Task: estimate the PET-OMat-S (machine-learned potential) result for HfNiSi (space group P4/nmm).
Answer: bulk modulus K 164 GPa

Task: estimate the PET-MAD-S 1.6+D3(BJ) (machine-learned potential) result for Y2WN4 (space group Fddd).
Answer: bulk modulus K 146 GPa

Task: estimate the SevenNet-l3i5 (machine-learned potential) result for ScLiGaAl (space group Pmmm) (remark: doubtful: it relaxed to a cell whose proportions differ from the given one's by over 8%).
Answer: bulk modulus K 62 GPa

Task: estimate the DFT-PBEsol result for BaMgPd2Zn (space group I-4m2).
Answer: bulk modulus K 64 GPa

Task: estimate the PET-MAD-S 1.6 (machine-learned potential) result for CdThF6 (space group Fm-3m).
Answer: bulk modulus K 69 GPa

Q: What does DFT (LDA) give for PCl3 (space group P-1)?
A: The bulk modulus K is 12 GPa.

Q: What does DFT-r2SCAN give for orthorhombic strontium hydride?
A: The bulk modulus K is 40 GPa.
Experiment gives SrH2 (P63/mmc) a bulk modulus of 42.4 GPa (extrapolated to zero pressure from above about 7 GPa, at room temperature, by x-ray diffraction under compression, on a powder).

Q: What does rev-vdW-DF2 give for AlAsSiSe (space group P3m1)?
A: The bulk modulus K is 31 GPa.

Q: What does DFT-HSE06 give for YLu3Al4 (space group Im-3m)?
A: The bulk modulus K is 69 GPa.

Q: What does DFT-HSE06 give for HfTaNi6 (space group P-6m2)?
A: The bulk modulus K is 218 GPa.

Q: What does DFT-r2SCAN give for calcium titanate (CaTiO3) (space group R-3)?
A: The bulk modulus K is 151 GPa.
Measurements on CaTiO3 (orthorhombic perovskite, Pnma) find a bulk modulus of 170.9 GPa (single crystal, single-crystal XRD equation of state).

Task: estimate the DFT-PBEsol result for B4N2AsP (space group Pm).
Answer: bulk modulus K 215 GPa

Q: What does HISS give for LiCu3TiSe4 (space group P-43m)?
A: The bulk modulus K is 44 GPa.

Q: What does DFT-PBEsol give for CsNa2Au3Br6 (space group C2/m)?
A: The bulk modulus K is 10 GPa.

Q: What does PET-OMat-S (machine-learned potential) give for ordered InP0.25As0.75 (space group P3m1)?
A: The bulk modulus K is 50 GPa.

Task: estimate the DFT-PBEsol result for Sc6IrRu3Tl2 (space group I4mm).
Answer: bulk modulus K 115 GPa

Task: estimate the DFT-r2SCAN result for CdCN2 (space group R-3m).
Answer: bulk modulus K 99 GPa

Task: estimate the PET-OMat-S (machine-learned potential) result for CaNiCuSi (space group P-6m2).
Answer: bulk modulus K 74 GPa

Task: estimate the r²SCAN+D3(BJ) result for ordered GaI0.5Br0.5 (space group C2/m).
Answer: bulk modulus K 15 GPa

Q: What does rVV10 give for Sn2TiS3Se3 (space group P3m1)?
A: The bulk modulus K is 36 GPa.

Task: estimate the DFT-PBEsol result for Mg3Pd4Al2 (space group P-3m1).
Answer: bulk modulus K 114 GPa

Task: estimate the DFT-r2SCAN result for TaRhCo (space group P63/mmc).
Answer: bulk modulus K 269 GPa

Task: estimate the DFT-PBEsol result for Al2In2NAsSb2 (space group Fmm2).
Answer: bulk modulus K 66 GPa

Task: estimate the DFT-PBEsol result for V2GaC (space group R-3m).
Answer: bulk modulus K 181 GPa

Task: estimate the SevenNet-0 (machine-learned potential) result for ordered LaIn0.5Ga0.5 (space group Fm-3m).
Answer: bulk modulus K 49 GPa

Task: estimate the DFT-PBEsol result for Ti2V2CN3 (space group Cmmm).
Answer: bulk modulus K 308 GPa

Task: estimate the DFT-PBEsol result for YNi2Zn3 (space group P6/mmm).
Answer: bulk modulus K 122 GPa

Task: estimate the DFT-PBEsol result for Pt5AuIn2 (space group I4/mmm).
Answer: bulk modulus K 215 GPa

Task: estimate the DFT-PBEsol result for YScAu2O6 (space group P2/m).
Answer: bulk modulus K 141 GPa

Q: What does DFT-PBEsol give for BaCaAg2AsP (space group C2/m)?
A: The bulk modulus K is 60 GPa.

Task: estimate the SevenNet-0 (machine-learned potential) result for TaAgPd (space group Ama2).
Answer: bulk modulus K 156 GPa

Q: What does PET-OMat-S (machine-learned potential) give for Y3ZnNiCuAl3 (space group P-6)?
A: The bulk modulus K is 78 GPa.